r²SCANh gives LaBiTc2O10 in Pc a computed direct gap Eg^dir of 3.14 eV, a computed band gap with SOC of 3.10 eV, a density of 5.20 g/cm3 and an energy above the convex hull of competing phases of 8 meV atom⁻¹.
hybrid DFT (HSE06) predicts that β-NaFeO2-type MgSiN2 has a computed direct gap Eg^dir of 6.01 eV. When MgSiN2 (Pna21) is measured, the smallest direct gap is 6.35 eV (film, optical transmittance).